Simulation summary

Within DFT-PBEsol, Sc2AsSb in R-3m, no. 166 is found to have a V/N of 22.0 Å^3/atom.
AgIn2SbTe2 in I-4m2, no. 119 was studied in DFT-PBEsol, where its V/N equals 33.6 Å^3/atom.
Ti2Ta5 in I4/mmm, no. 139 was studied in SevenNet-l3i5 (machine-learned potential), where its V/N equals 17.9 Å^3/atom.
Within DFT (r2SCAN), BaH4O2Br2 in C2/c, no. 15 is found to have a V/N of 16.0 Å^3/atom.
HfZrMn2Rh2Ge2 in P-4m2, no. 115 was studied in DFT-PBEsol, where its V/N equals 14.3 Å^3/atom.
AlBN2 in Pc, no. 7 was studied in SevenNet-0 (machine-learned potential), where its V/N equals 9.2 Å^3/atom.
ZrAuCu in I4mm was studied in DFT-PBEsol, where its V/N equals 16.7 Å^3/atom.
Within PET-OMat-S (machine-learned potential), Pb2CdTe3 in P-3m1, no. 164 is found to have a V/N of 33.2 Å^3/atom.
CuNbO3 in P21/c, no. 14 was studied in DFT-PBEsol, where its V/N equals 10.9 Å^3/atom. In the lab, CuNbO3 (C2/m) shows a volume of 13.54 Å³/atom (diffraction).
Within r²SCAN+D3(BJ), SnVPtS6 in Cm, no. 8 is found to have a V/N of 20.0 Å^3/atom.
Within DFT (r2SCAN), La3In3Sc2O12 in R3 is found to have a V/N of 14.7 Å^3/atom.
Within SevenNet-l3i5 (machine-learned potential), HfRu3C in R-3m, no. 166 is found to have a V/N of 13.6 Å^3/atom.
Within PET-OMat-S (machine-learned potential), Ta2IrAl3 in P63/mmc, no. 194 is found to have a V/N of 15.5 Å^3/atom.
Within DFT-PBEsol, MnPd4Cu2Ni2 in Imm2, no. 44 is found to have a V/N of 12.8 Å^3/atom.
HfRhZn2 in Cmm2 was studied in DFT-PBEsol, where its V/N equals 15.4 Å^3/atom.
Within DFT-PBEsol, Rb2TeBr4I2 in I4/m, no. 87 is found to have a V/N of 37.1 Å^3/atom.